Calculated properties

MACE-MPA-0 (machine-learned potential) run on CsLiTaNbO6 (R3m) finished: GH = 25.13 GPa, Hill-averaged Young's modulus = 68.83 GPa, polycrystalline Poisson's ratio ν (Hill average) = 0.370, longitudinal acoustic velocity (polycrystalline average) = 4.508 km s⁻¹, transverse elastic wave velocity in the polycrystal = 2.050 km s⁻¹, Debye temperature from elastic constants = 284.4 K
DFT (LDA) run on YAlO3 (R-3c, #167), (0001) plane strained biaxially by +2% finished: V/N = 10.0 Å^3/atom; vs measured: unstrained YAlO3 (P63/mmc): volume 12.34 Å³/atom (diffraction)